DFT results

When a neutral Si vacancy (site 2 of 3) in a sheet of Si3H (32-atom cell) is calculated with DFT-LDA (remark: doubtful), the net μ_spin per cell is 0.137 Bohr magnetons and the max. atomic spin moment ms is 0.008 Bohr magnetons.

We ran DFT (PBE) on Li(i)^{0} in AlSb (32-atom cell, Sb-rich) and found that its formation enthalpy is 0.4 eV.

When V(Al)^{0} (next to 6 Al and 6 Cu) in AlCu (P-1, No. 2) (30-atom cell, Al-rich) is calculated with LAK (remark: doubtful: it includes the strain energy of another functional's geometry), the formation enthalpy is 1.1 eV.

We ran DFT (PBEsol) on the L12 ZrIr3 (111) surface (9.2 Å film) (remark: doubtful: it includes the strain energy of another functional's geometry) and found that its surface energy γ is 2.8 J/m².

We ran HSE06@PBE on a 2D sheet of 2H-WTe2 (2 layers) and found that its computed Eg (direct) is 1.465 eV.

When the (100) surface of Ta2CN (Imm2) (4.5 Å film) is calculated with r2SCAN+SOC, the density of states N(E) averaged over approximately EF ± 0.2 eV is 0.679 states/eV per atom.

Experimentally, the (110) surface of InSb (F-43m) has an ionisation energy of 4.77 eV (single crystal, (110) face, 300 K, p-type, 5e14 cm-3, photoelectric emission). We ran revPBE on the InSb (110) surface (4.7 Å film) and found that its ionisation energy is 4.7 eV.

We ran DFT (PBE) on YInGaAlN4 (Cm, No. 8) (remark: doubtful: it includes the strain energy of another functional's geometry) and found that its E_f is -0.6 eV/atom.

When V(N)^{0} in HfN (P6_3/mmc, No. 194) (under +1% of biaxial strain in the (0001) plane, 36-atom cell) is calculated with DFT (PBEsol), the avg. 1NN radial relaxation around the defect (+ outward, − inward) is 0.029 Å and the largest atomic shift in the host crystal is 0.085 Å.

When V(S)^{0} (next to 3 Cd and 1 Zn) in CdHgZn2S4 (Cm, No. 8) (under +1% of biaxial strain in the (10-10) plane, 32-atom cell, from the pure elements) is calculated with DFT (PBE) (remark: doubtful: it includes the strain energy of another functional's geometry), the formation enthalpy is 2.1 eV.

We ran DFT (r2SCAN) on a 2D sheet of HfZrS2Se2 and found that its ionisation energy is 6.2 eV.

When a neutral O vacancy (next to 1 Hf and 2 Zr) in Zr2HfTiO8 (Immm) (36-atom cell) is calculated with DFT (PBEsol), the avg. 1NN radial relaxation around the defect (+ outward, − inward) is 0.002 Å and the largest atomic shift in the host crystal is 0.073 Å.

Experimentally, bulk MgTe (F-43m) has a band gap of 3.6 eV. We ran PBE0@PBE on the (110) surface of MgTe (Fm-3m) (4.2 Å film) and found that its computed band gap Eg is 3.0 eV.

When the MoCoSi (110) surface (F-43m, No. 216) (3.9 Å film) is calculated with DFT (PBE), the magnetization M is 0.1 μ_B/atom.

When a neutral Ge vacancy (site 1 of 2) in SnGe2N4 (P21/m) (28-atom cell, from the pure elements) is calculated with SevenNet-l3i5 (machine-learned potential), the formation enthalpy is 8.9 eV.

Experiment gives Fe2As (P4/nmm) a volume of 13.10 Å³/atom (diffraction). When tetragonal Fe2As (P4/nmm) is calculated with MACE-MPA-0 (machine-learned potential), the cell volume per atom is 13 Å3/atom.

When a 2D sheet of SnPtS2Se2 (C2/m, No. 12) (2 layers) is calculated with r2SCAN+rVV10, the electron affinity χ is 5.1 eV.

When the fluorite-type Al2Cu (110) surface (6.1 Å film) is calculated with DFT (PBEsol), the vacuum work function is 4.5 eV.

We ran DFT (PBE) on the (10-10) surface of CoFe (R-3m) (4.3 Å film) and found that its density of states N(E) averaged over approximately EF ± 0.2 eV is 1.070 states/eV per atom, its spin polarization near EF is -68.98 % and its max. atomic spin moment ms is 2.998 Bohr magnetons.

We ran DFT-LDA on the Zn4SSe2Te (11-20) surface (P3m1, No. 156) (4.0 Å film) and found that its ionisation energy is 6.2 eV.

Experimentally, Ta (Im-3m) has a volume of 18.01 Å³/atom (diffraction). We ran MACE-MPA-0 (machine-learned potential) on Ta (Im-3m, No. 229) and found that its cell volume per atom is 18 Å3/atom.

We ran DFT (PBE) on V(O)^{0} in RbO3Cl (R3m, No. 160) (35-atom cell) and found that its avg. 1NN radial relaxation around the defect (+ outward, − inward) is -0.080 Å and its largest atomic shift in the host crystal is 0.229 Å.

We ran SevenNet-l3i5 (machine-learned potential) on K(Ba) (9-fold site) in Ba4Ti2PtO10 (Cmce, No. 64) (1 in 8) and found that its substitutional energy is 3.1 eV.

When MgCdIn4O8 (F-43m, No. 216) is calculated with DFT (PBEsol), the bulk modulus K is 141 GPa.